Simulation summary

Compound & Space group & System & Method & Result & expt. \\
\hline
Ca3SeC3(11-20) surface & P-6m2, No. 187 & 10.1 Å thick & r²SCAN+D3(BJ)-ATM & E_vac − E_CBM 2.4 eV & - \\
Ca3SiO & Imma & - & B3LYP & calculated largest spacing between adjacent energy levels near the Fermi level 1.170 eV; calculated energy separation between the highest filled and lowest empty states 1.170 eV & band gap = 0.87 eV (powder, diffuse reflectance) \\